{"formula": "carbon dioxide", "sg": "Pnma", "xc": "rVV10", "Hill-averaged shear modulus GH [GPa]": 4.10, "E_Hill [GPa]": 10.76, "Poisson's ratio (Hill)": 0.312, "expt.": "CO2 (Pa-3): Poisson's ratio = 0.26 (80 K); CO2 (solid, Pa-3): Young's modulus = 13.12 GPa (80 K)"}
{"formula": "Al₂In₂PAs₃", "sg": "Cmm2", "case": "-3% biaxial strain in the (001) plane", "xc": "PBEsol+D3(BJ)", "ΔE vs. the undeformed cell [meV per atom]": 13.90, "avg. in-plane stress (+ = tension) [GPa]": -3.121}
{"formula": "cubic calcium metasilicate perovskite", "case": "-2.25% biaxial strain in the (001) plane, other dimensions held", "xc": "HSE06 hybrid DFT", "calculated Eg (direct) [eV]": 7.662, "hole eff. mass (directional harmonic avg.) [mₑ]": 0.852, "ΔE vs. the undeformed cell [meV per atom]": 18.07, "avg. in-plane stress (+ = tension) [GPa]": -14.45}
{"formula": "rhombohedral perovskite potassium niobate", "case": "+1.5% shear strain between [11-20] and [1-100]", "xc": "HSE06+BSE", "Eb (lowest direct exciton) [eV]": 0.716, "energy of the lowest optically active exciton [eV]": 4.102, "index of refraction n at a wavelength of 589 nm accounting for electron-hole attraction": 2.326, "expt.": "unstrained KNbO3 (Amm2): refractive index = 2.33 (at 633 nm)"}
{"formula": "Cu₃BeS₄", "sg": "P4̄3m", "xc": "HSE03+SOC", "calculated bandgap energy [eV]": 0.0}
{"formula": "AuAg2Sb4", "sg": "C2/m", "xc": "HSE06 hybrid DFT", "mean atomic volume [Å3/atom]": 25}
{"formula": "V₉O₁₇", "sg": "P1̄", "xc": "LAK", "remark": "doubtful: the cells may differ in a second way, such as a distortion that only some of them made, so their differences needn't come from the stated change", "DOS near EF (about ±0.4 eV) [states/eV per atom]": 0.348, "maximum local spin moment [μB]": 1.463}
{"formula": "FeCoAs", "sg": "F4̄3m", "xc": "r2SCAN meta-GGA", "remark": "doubtful", "mean atomic volume [Å3/atom]": 13}
{"formula": "Hg₂Mg₂S₃Se", "sg": "R3m", "xc": "PET-OMAD-S (machine-learned potential)", "E_f [eV per atom]": -0.8}
{"formula": "UPd5Al2", "sg": "I4/mmm", "case": "+2.25% biaxial strain in the (110) plane, other dimensions held", "xc": "MACE-MPA-0 (machine-learned potential)", "ΔE vs. the undeformed cell [meV per atom]": 14.35, "avg. in-plane stress (+ = tension) [GPa]": 5.949}
{"formula": "Hf2TiCr3C2", "sg": "P3m1", "xc": "DFT (PBEsol)", "net magnetization [Bohr magnetons per atom]": 0.2}
{"formula": "CdBa₂O₃", "sg": "I4/mmm", "case": "on the lattice of Sr2CdO3", "xc": "DFT (PBEsol)", "bulk modulus B [GPa]": 144}
{"formula": "BiSr₂I", "sg": "P4/mmm", "case": "P2/m order with 67% unlike pairs", "xc": "HSE06 hybrid DFT", "remark": "doubtful: it includes the strain energy of another functional's geometry", "relative energy vs. R3̄m ordering [meV per atom]": 69.35}
{"formula": "KSnTa2O6", "sg": "Fm-3m", "xc": "DFT (PBEsol)", "bulk modulus B [GPa]": 206}
{"formula": "Cd₃HgSe₂Te₂", "sg": "R3m", "case": "-1% biaxial strain in the (10-10) plane", "xc": "PET-OMAD-S (machine-learned potential)", "mean atomic volume [Å3/atom]": 31}
{"formula": "As₂TeO₆", "sg": "Cmce", "xc": "DFT (PBEsol)", "calculated Eg (direct) [eV]": 0.824}